Computed values

Compound	Symmetry	Method	Static ε<sub>r</sub>	expt.
BaSi2O5	Pnma	PBEsol	8.4	static permittivity 6.7 (polycrystal, 92% dense, Hakki-Coleman resonator)
wurtzite zinc sulphide	No. 186	revPBE+D3	8.5	ZnS (F-43m): static permittivity 8.9 (300 K, oscillator fit to infrared reflectivity)
YAlO3	Pnma	r2SCAN+D4	16.5	static permittivity 15.7 (at microwave frequency)
terbium orthoferrite (TbFeO<sub>3</sub>)	No. 62	RPBE	55.1	static permittivity 21.7 (orthorhombic perovskite, single crystal, along c, 300 K, infrared reflectivity fit)
potassium metavanadate (KVO<sub>3</sub>)	No. 57	r2SCAN	12.9	static permittivity 9.5 (single crystal, along c)
barium magnesium niobate (Ba<sub>3</sub>MgNb<sub>2</sub>O<sub>9</sub>)	No. 164	r2SCAN+rVV10	35.0	static permittivity 31 (ceramic, microwave frequency)
CaTa2O6	Pnma	r2SCAN	36.0	CaTa2O6 (phase not stated): static permittivity 21.2 (ceramic, sintered at 1600 C)
aragonite CaCO3	Pnma	r2SCAN+D4	8.9	static permittivity 8.67 (aragonite, at 1 MHz)
CaTa4O11	P6322	PBE0	36.5	static permittivity 52.3 (along c, LCR meter)
NbSbO4	Pna21	HSEsol	66.4	-
wurtzite cadmium sulphide	-	PBE	10.0	static permittivity 10 (hexagonal, at 1 MHz)
aluminum arsenide (AlAs)	-	r2SCANh	9.9	static permittivity 10.06 (300 K, derived from the measured refractive index)
rock-salt barium sulfide	No. 225	r2SCAN+D3	12.7	static permittivity 11.3
seligmannite PbCuAsS<sub>3</sub>	-	PBE	20.3	static permittivity 40 (seligmannite, 295 K, at 2 GHz)
Cs<sub>2</sub>W<sub>3</sub>O<sub>9</sub>(TeO<sub>3</sub>)	No. 173	HSEsol	21.5	-
KTP-type potassium titanyl arsenate	-	HSE06+D3	18.3	static permittivity 18
perovskite praseodymium scandate	-	r2SCAN0	21.3	PrScO3 (Pnma): static permittivity 29 (film, along b, microwave microscopy)
LiF	Fm-3m	revPBE	13.2	static permittivity 9.3 (NaCl structure, single crystal, 298 K)
BaSm<sub>2</sub>ZnO<sub>5</sub>	No. 62	r2SCAN+D3	20.6	static permittivity 19.5 (ceramic, microwave frequency)
barium azide (Ba(N<sub>3</sub>)<sub>2</sub>)	No. 11	r2SCAN0	6.8	static permittivity 7.7
thallium titanyl phosphate (TlTiO(PO<sub>4</sub>))	No. 33	r2SCAN+rVV10	24.9	-
zinc-blende BP	F-43m	PBEsol	9.4	static permittivity 11 (zincblende, 300 K)
monoclinic gallium telluride	-	PBE	10.3	static permittivity 9.7 (along c)
perovskite RbMnF3	Pm-3m	revPBE	11.6	static permittivity 7.1 (single crystal, infrared reflectivity at room temperature)
perovskite potassium magnesium fluoride	-	r2SCANh	6.1	static permittivity 5.98
chlorargyrite (silver chloride)	-	LDA	11.6	static permittivity 11.1
zinc-blende CuCl	F-43m	r2SCAN0	5.9	static permittivity 8 (microwave)
MnWO4	P2/c	r2SCAN+U, with HSE06's ε∞	15.1	static permittivity 14.5 (ceramic, at microwave frequency)
beta-cadmium diphosphide	No. 96	LDA	11.7	-
wolframite-type zinc tungstate	-	PBE	20.8	static permittivity 15 (microwave permittivity)
chalcopyrite zinc germanium phosphide	No. 122	r2SCAN	12.2	static permittivity 11.48 (chalcopyrite)
2H-SnS2	P-3m1	HSEsol	12.0	static permittivity 17.8 (in the basal plane)